DFT results

| Formula | Symmetry | System | experimental value | Functional | Remark | Result |
|---|---|---|---|---|---|---|
| magnesium hexafluorotitanate (MgTiF6) | R-3, #148 | - | - | HISS | doubtful: the cell may not be fully relaxed | bulk modulus K 43 GPa |
| U2Ta | P6/mmm | - | - | SCAN | - | density of states within about 0.2 eV of the Fermi energy 1.539 states/eV per atom; ⟨vF⟩ 2.115 10⁵ m/s |
| NiMoO4 | Cmcm | spins up-down-up-down | - | Hartree-Fock | - | net magnetization 0.00 μ_B/atom |
| RhScBaO6 | P312, #149 | - | - | MACE-MPA-0 (machine-learned potential) | - | Hill shear modulus 17.99 GPa; isotropic Young's modulus in the Voigt–Reuss–Hill (VRH) scheme 49.49 GPa; C11 114.5 GPa; C12 79.43 GPa; C13 47.29 GPa; C33 66.81 GPa |
| InFeIr2 | Fm-3m | - | - | r2SCAN | - | net magnetization 1.15 μ_B/atom |
| Ca2SrTe3 | P-3m1, #164 | - | - | HSE06 | - | calculated energy gap 2.37 eV |
| Mn2NbVO8 | P2/m | - | - | PBEsol | - | volume per atom 9.9 Å³ per atom |
| gallium niobate (GaNbO4) | C2/m, #12 | - | - | HSE06+BSE | - | binding energy of the first direct exciton 1.018 eV; lowest dipole-allowed exciton energy 4.674 eV; index of refraction at 589 nm (excitons included) 2.155 |
| chalcopyrite-type zinc germanium phosphide | - | +1% uniaxial strain parallel to [110] | unstrained ZnGeP2 (I-42d): volume 20.05 Å³/atom (diffraction) | PBEsol | - | volume per atom 19.9 Å³ per atom |
| Pd2AgS4 | P2/m | - | - | MACE-MPA-0 (machine-learned potential) | - | lowest Γ-point phonon frequency excluding acoustic modes (imaginary reported as negative) 46.83 cm-1 |
| ordered Cs0.5K2.5As | P3m1, #156 | cell parameters taken from CsK5P2 | - | HSE06 | - | calculated Eg^dir 0.884 eV |
| cadmium aluminum selenide (CdAl2Se4) | I-4, #82 | cell parameters taken from CdAl2S4 | - | PBEsol | - | directional harmonic mean hole mass ⟨1/mh*⟩⁻¹ 0.321 m_e |